At the HSE06 level, Al$_8$C$_{32}$AsN$_{15}$H$_{32}$Br$_{24}$ (space group P1, #1) shows a theoretical electronic band gap of 3.21 eV.
At the DD-r²SCANH with spin-orbit coupling level, beta-zinc molybdenum oxide shows a theoretical electronic band gap of 4.11 eV. Measurements on it find an optical gap of 3.17 eV (at an unstated temperature, by optical absorption, on a powder of microcrystals).
According to r2SCAN, La3Co2Al3 (space group C2/m) has a theoretical electronic band gap of 0.00 eV.
According to HSE06, MnAl$_{15}$Sn$_8$O$_{32}$ (space group P1, #1) has a theoretical electronic band gap of 2.51 eV.
At the DD-RSH-CAM with spin-orbit coupling level, Mg2CdO3 (space group Immm) shows a theoretical electronic band gap of 4.63 eV.
At the r2SCAN level, CsAgO (space group I4/mmm, #139) shows a theoretical electronic band gap of 1.85 eV.
At the HSE06 level, Ba$_2$ThO$_4$ (space group Pbam, #55) shows a theoretical electronic band gap of 4.54 eV.
At the r2SCAN level, Lu$_3$PbC$_2$ (space group P6$_3$/mmc, #194) shows a theoretical electronic band gap of 0.00 eV.
According to HSE06, Sr2MgP2 (space group Cmc21) has a theoretical electronic band gap of 1.97 eV.
At the r²SCANh level, Mg$_2$CdZn$_2$Se$_5$ (space group Imm2, #44) shows a theoretical electronic band gap of 2.53 eV.
At the r2SCAN level, SrCa2Zn (space group P4mm) shows a theoretical electronic band gap of 0.00 eV.
According to r²SCANh, Hg11Cd12FeO24 (space group C2/m) has a theoretical electronic band gap of 1.37 eV.
According to HSE06+D3, N16PoS15F48 (space group Cm) has a theoretical electronic band gap of 2.52 eV.
According to HSE06, Zn$_7$Be$_8$OsS$_{16}$ (space group P1, #1) has a theoretical electronic band gap of 1.53 eV.
At the HSE06 level, GePN$_3$ (space group Cc, #9) shows a theoretical electronic band gap of 5.30 eV.
At the r2SCAN level, InBaF5 (space group P212121, #19) shows a theoretical electronic band gap of 5.15 eV.
According to r²SCAN+D4, BiGeTe$_3$ (space group R$\bar{3}$, #148) has a theoretical electronic band gap of 0.69 eV.
According to HSE06, Ga$_5$As$_3$Te$_3$ (space group Pmm2, #25) has a theoretical electronic band gap of 0.38 eV.
At the HSE06 level, Ag$_2$ZnGeTe$_4$ (space group I$\bar{4}$2m, #121) shows a theoretical electronic band gap of 0.32 eV.
According to HSE06, Ba$_2$CaSeO$_6$ (space group Fm$\bar{3}$m, #225) has a theoretical electronic band gap of 4.27 eV.
At the HSE06 level, hexagonal GeSb4Te7 (space group P-3m1) shows a theoretical electronic band gap of 0.38 eV. When GeSb4Te7 (amorphous) is measured, the optical gap is 0.5 eV (film, optical transmission).
At the r2SCAN level, YTa$_3$N$_6$ (space group P2$_1$/m, #11) shows a theoretical electronic band gap of 0.06 eV.
At the r²SCAN+rVV10 level, La$_2$Zn$_5$Sn (space group Amm2, #38) shows a theoretical electronic band gap of 0.00 eV.
According to r2SCAN, KRh$_2$B$_2$ (space group I4/mmm, #139) has a theoretical electronic band gap of 0.00 eV.
According to r²SCANh, PbSi$_{53}$ (space group F$\bar{4}$3m, #216) has a theoretical electronic band gap of 1.09 eV.
At the HSE06 level, Na2Cu4S3 (space group C2/m) shows a theoretical electronic band gap of 0.78 eV.
At the r2SCAN level, gallium sesquiselenide (space group P6$_1$, #169) shows a theoretical electronic band gap of 1.42 eV. Experiment gives Ga2Se3 (phase not stated) a band gap of 1.9 eV.
According to DD-r²SCANH, Mg3Al14O24 (space group Cm) has a theoretical electronic band gap of 8.59 eV.
At the r²SCANh level, Y3BiO6 (space group R-3) shows a theoretical electronic band gap of 3.78 eV.
According to r²SCANh, Mg$_8$Ga$_{16}$Si$_8$As$_{31}$P (space group Cm, #8) has a theoretical electronic band gap of 1.72 eV.
At the HSE06 level, CuMg$_8$Cd$_{16}$Zn$_7$Se$_{32}$ (space group C2, #5) shows a theoretical electronic band gap of 0.83 eV.
At the DD-RSH-CAM with spin-orbit coupling level, Cd3SiO5 (space group P4/nmm) shows a theoretical electronic band gap of 3.75 eV.